The (110) surface of Pb2SSe in P4/mmm (9.0 Å film) was studied in GGA-PBEsol, where its computed smallest valence-to-conduction band gap at the same k-point equals 0.619 eV. As measured, bulk PbS0.5Se0.5 (alloy, Fm-3m) has a band gap of 0.33 eV (300 K).
A (001) slab of alpha-cristobalite SiO2 in P4_12_12, #92 (8.8-Å-thick slab) was studied in HSE, where its computed smallest valence-to-conduction band gap at the same k-point equals 5.340 eV. In experiments on bulk SiO2 (P42/mnm), the optical gap is 8.75 eV (single crystal, 290 K, optical absorption threshold).
Within RPBE, the (11-20) surface of 4H-ZnS in P63mc (9.6 Å film) is found to have a computed smallest valence-to-conduction band gap at the same k-point of 2.943 eV. When bulk ZnS (4H, P63mc) is measured, the band gap is 3.85 eV.
Within GGA-PBE, OsSbSe in P2_1/c, #14 is found to have a computed smallest valence-to-conduction band gap at the same k-point of 1.275 eV.
Within HSE06@PBE, a (11-20) slab of ferroelectric LiNbO3 in R3c, #161 (10.3-Å-thick slab) is found to have a computed smallest valence-to-conduction band gap at the same k-point of 5.050 eV. When bulk LiNbO3 (R3c) is measured, the smallest direct gap is 3.8 eV (single crystal, optical absorption).
Within HSE06@PBE, a (010) slab of ordered Sn0.5Si0.5O2 in Pc, #7 (16.0-Å-thick slab) is found to have a computed smallest valence-to-conduction band gap at the same k-point of 4.629 eV.
A (11-20) film of MgSnAs2 (about 9 Å thick (on the ordered crystal's own axes), with Sb for the outermost As) was studied in HSE, where its computed smallest valence-to-conduction band gap at the same k-point equals 0.928 eV.
A (11-20) slab of InGaPAs in R3m, #160 (4.1-Å-thick slab) was studied in GGA-PBE, where its computed smallest valence-to-conduction band gap at the same k-point equals 1.866 eV.